First-principles data

formula; symmetry; functional; bulk modulus [GPa]; measured
BrCl₂IN₂; P1̄, triclinic; HSE06+D3(BJ); 6; -
Ag₂GaS₄Sc; I4̄, tetragonal; HSE12s; 60; -
Ir₃PtRh₄; R3̄m, rhombohedral; HSE06; 332; -
La₂PtTe; R3̄m, rhombohedral; HSE06; 61; -
InLiPdZr; F4̄3m, cubic; SevenNet-l3i5 (machine-learned potential); 107; -
beta-cuprous aluminate; -; PBEsol; 112; CuAlO2 (R-3m): bulk modulus 200 GPa (high-pressure X-ray diffraction)
Ca₂IrZn₆; P3̄m1, trigonal; PBEsol; 78; -
Ag₂Ca₄IrN₂Rh; I4/mmm, tetragonal; MACE-MPA-0 (machine-learned potential); 69; -
KLiHgF6; P312; PET-MAD-S 1.6 (machine-learned potential); 30; -
BiCa₂MgN; P4/mmm, tetragonal; PBEsol; 64; -
Y3ScIr4; P4/mmm; PET-OMat-S (machine-learned potential); 136; -
ordered AlAs₀.₂₅Sb₀.₇₅; I4̄2m, tetragonal; PET-OMat-S (machine-learned potential); 52; -
BaCa₂LaNi; P4/mmm, tetragonal; PBEsol; 27; -
Cd₂Mg₃Se₆Zn; P1, triclinic; HSE06; 51; -
MgPt₆Ta; Cmmm, orthorhombic; PET-MAD-S 1.6 (machine-learned potential); 194; -
AsBNb₂; P6₃/mmc, hexagonal; HSE06; 210; -
Sc2H2IBr3; P3m1; LDA; 38; -
S₂Se₄Sn₂Ti; P3m1, trigonal; PET-OMAD-S+D3(BJ) (machine-learned potential); 47; -
Al₂BGa₂N₅; R3m, rhombohedral; PET-OMAD-S (machine-learned potential); 207; -
CaGeI₄; C2/m, monoclinic; rVV10; 18; -
AgBa₂LiP₂; C2/m, monoclinic; PBEsol; 50; -
Al₂Ga₂N₃P; Pmm2, orthorhombic; PET-MAD-S 1.6 (machine-learned potential); 157; -
Cl₄SeW; P1̄, triclinic; PET-OMAD-S+D3(BJ) (machine-learned potential); 17; -
Ga₄LaPt₃; P4/mmm, tetragonal; HSE06; 126; -
ordered W₀.₇₅Mo₀.₂₅C; Cmm2, orthorhombic; PBEsol; 400; -
MoTa₂; P3̄m1, trigonal; EAM (force field); 208; -
As₂MgNa₂Zn; P4̄m2, tetragonal; PET-OMAD-S (machine-learned potential); 36; -
AlCd₂LiS₄; I4̄2m, tetragonal; PET-OMat-S+D3(BJ) (machine-learned potential); 52; -
Cd₂HgS₂Se; I4̄m2, tetragonal; PBEsol; 58; -
AuRhTi; C2/c, monoclinic; PBEsol; 201; -
Al₂Bi₃Ga; Imm2, orthorhombic; PET-OMat-S (machine-learned potential); 36; -
Pt₃Ru; Pmmm, orthorhombic; r2SCAN; 289; -